[r2SCAN meta-GGA] Fe5Co3 [Cmmm]: largest atomic moment = 2.96 μB, magnetisation = 2.44 T, size of the spin polarisation at Fermi level = 3 %, lead of parallel spins over the best other order = 214 meV per magnetic atom
[r2SCAN meta-GGA] PbCu2O4 [I4_1/a]: bulk modulus = 153 GPa
[HSE06 hybrid DFT] Na2PdBr5 [P1]: theoretical band gap = 0.8 eV
[diffusion Monte Carlo on cohesion (with LDA's fixed nodes, against r2SCAN+rVV10)] SiCl2 [Pnma]: correction by diffusion Monte Carlo to the cohesive energy = -0.03 eV per atom
[r2SCANh] ThSn2O6 [C2/m]: theoretical least direct gap = 4.51 eV, density = 7.27 g/cm³, energy above competing phases = 82 meV/atom
[DFT (PBE)] cubic KMnF3: density = 3.30 g/cm³, energy above competing phases = -24 meV/atom, cohesive energy = 4.21 eV/atom [experiment: density 3.42 g/cm³ (perovskite)]
[r2SCAN+rVV10] InI2 [Pnna]: volume = 42 Å³ per atom [experiment: volume 42.98 Å³/atom (diffraction)]
[r2SCAN+U] NaMnCl3 [Pnma]: largest atomic moment = 4.49 μB, magnetisation = 0.00 T, lead of parallel spins over the best other order = -28 meV per magnetic atom
[DFT (PBE)] Cr6SiS [Pm-3]: energy of formation = -0.1 eV per atom
[DFT (PBE)] Hf2Mo3Ge4 [P21/c]: density = 10.34 g/cm³, energy above competing phases = 23 meV/atom, cohesive energy = 5.57 eV/atom, states at Fermi level = 0.69 per eV per atom
[HSE06 hybrid DFT] LiSrAlSb2 [P3m1]: theoretical band gap = 0.4 eV
[r2SCAN meta-GGA] inverse spinel NiFe2O4 [Imma]: net moment = 0.3 μB per atom [experiment: NiFe2O4 (spinel, Fd-3m): saturation moment per atom 0.329 μB (low temperature)]
[HSEsol] scheelite-type PbMoO4: energy of formation = -1.8 eV per atom [experiment: formation enthalpy -1051.9 kJ/mol (wulfenite, 298.15 K)]
[r2SCAN+rVV10] TlF3 [R-3c]: bulk modulus = 36 GPa
[r2SCAN+U] NaV4O5 [Cm]: net moment = 0.0 μB per atom
[r2SCAN+rVV10] CaAs2O6 [P-31m]: density = 4.64 g/cm³, energy above competing phases = -84 meV/atom, cohesive energy = 4.82 eV/atom
[r2SCAN+U] Sr2CrRuO6 [P4/mcc]: net moment = 0.0 μB per atom
[r2SCAN meta-GGA] Co2S3 [R3]: density = 4.37 g/cm³, cohesive energy = 4.03 eV/atom, states at Fermi level = 0.37 per eV per atom [experiment: Co2S3 (phase not stated): density 4.8 g/cm³ (cubic crystals)]
[r2SCAN+D4] C2NS5Cl [P1]: energy of formation = 0.2 eV per atom
[r2SCAN meta-GGA] Ni2Si [P-62m]: mismatch between the filled Ni d states and palladium's = 0.29 eV
[r2SCAN+U] double perovskite Ca2MnReO6: volume = 12 Å³ per atom
[r2SCAN meta-GGA] LiMnF3 [P1]: density = 3.56 g/cm³, energy above competing phases = 33 meV/atom, cohesive energy = 4.46 eV/atom
[DFT (PBEsol)] SrAgAs [P6_3/mmc]: energy of formation = -0.8 eV per atom
[r2SCAN+U] CsCoFeF6 [C2/m]: volume = 16 Å³ per atom
[r2SCAN meta-GGA] RbGdTe4 [P4/nbm]: bulk modulus = 28 GPa
[r2SCAN meta-GGA] Cs2CuRhI6 [Fm-3m]: energy of formation = -0.8 eV per atom
[DFT (PBE)] CsTaB2O6 [Pmn21]: energy of formation = -2.6 eV per atom
[r2SCAN meta-GGA] Ca2NiRhO6 [P21/c] (remark: the magnetic order is undecided): net moment = 0.1 μB per atom
[r2SCAN+U+rVV10] Tl2CoPdCl6 [P4/mmm]: energy of formation = -1.0 eV per atom
[r2SCAN+U] Co2PdF6 [P-31m]: energy of formation = -2.0 eV per atom
[r2SCAN meta-GGA] U2RuC2 [I4/mmm]: density = 13.40 g/cm³, cohesive energy = 6.82 eV/atom, states at Fermi level = 0.43 per eV per atom
[DFT (PBE)] PdCl2 [Im-3m]: volume = 36 Å³ per atom [experiment: PdCl2 (Pnnm): volume 23.33 Å³/atom (diffraction)]